First-principles data

We ran r2SCAN on Hf6O in R-3 and found that its mass density is 13.28 g/cm^3, its energy relative to competing phases is -23 meV/atom, its E_coh per atom is 6.73 eV per atom and its N(E_F) is 0.26 per eV per atom. We ran r2SCAN on Ca2CeO4 in Pbam, orthorhombic and found that its incompressibility is 112 GPa. When the BiZrO4(0 1 -1) surface in P-1, triclinic is calculated with r2SCAN, the IP is 6.1 eV. We ran r2SCAN on LaCoNiAs2 in I-4m2 (no spin) and found that its mass density is 7.72 g/cm^3, its E_coh per atom is 4.57 eV per atom and its N(E_F) is 1.16 per eV per atom. When Ca2Al3Sn in R-3m, rhombohedral is calculated with r2SCAN, the hyperbolic bandwidth is 0.00 eV, the chroma is 3, the L* colour parameter is 80.8, the CIE a* is 2, the CIE 1976 colour parameter b* is 3 and the lowest principal plasma energy is 5.01 eV. When ZrTa2N in I4/mmm, tetragonal is calculated with r2SCAN, the square root of the Fermi-surface average of v_F² is 5.31 10⁵ m/s, the intraband plasma frequency for a-axis polarisation is 4.62 eV, the plasma frequency ω_p along b is 4.62 eV and the c-axis plasma frequency is 3.73 eV. We ran r2SCAN on MnMo2S4 in C2/m and found that its magnetic moment per atom is 0.0 μB/atom. We ran r2SCAN, for the best-conducting or the mean polarisation on Y3Pd2Si3 in Cmcm, orthorhombic (remark: above a zero of ε1 at 0.92 eV that is too damped to count) and found that its energy of the first plasmon for the polarisation of highest conductivity or averaged over polarisations is 15.27 eV. We ran r2SCAN on Cd2ZnSe3 in Imm2, orthorhombic and found that its mass density is 5.48 g/cm^3, its energy relative to competing phases is 8 meV/atom and its E_coh per atom is 2.65 eV per atom. We ran r2SCAN+rVV10 on Ag3Ta7O19 in P6_3/m, hexagonal and found that its enthalpy of formation is -2.7 eV per atom. When Cs2GeAs2 in Ibam, orthorhombic is calculated with vdW-DF-cx, the magnetic moment per atom is 0.0 μB/atom. We ran r2SCAN on Sc2HfN3 in I4/mmm and found that its mean atomic volume is 11 Å3/atom. When Ba2CoReO6 in Fm-3m is calculated with r2SCAN+U, the magnetic moment per atom is 0.2 μB/atom. We ran r2SCAN on the (101) surface of RbY(SeO3)2 in Pnma and found that its surface formation energy is 0.3 J/m2. As measured, MgNb2O6 (Pbcn) has an optical gap of 4.2 eV (single crystal, 15 K, optical absorption edge). We ran HSE06 on MgNb2O6 in Pbcn and found that its calculated energy gap is 5.2 eV. We ran r2SCAN on antiperovskite tetramanganese nitride and found that its energy gain of noncollinear order over the lowest collinear state is 45.4 meV per magnetic atom, its noncollinear stabilization energy with the crystal structure held fixed is 37.4 meV per magnetic atom, its energy lowering from the most stable planar or collinear to a non-coplanar spin structure is 11.3 meV per magnetic atom, its stabilisation energy of the lowest-energy order found (collinear or non-collinear) with respect to the candidate's own magnetic order is 45.4 meV per magnetic atom, its angle between the closest noncollinear magnetic moments is 129 degrees and its m_net per magnetic atom (spins free to rotate) is 0.00 μ_B.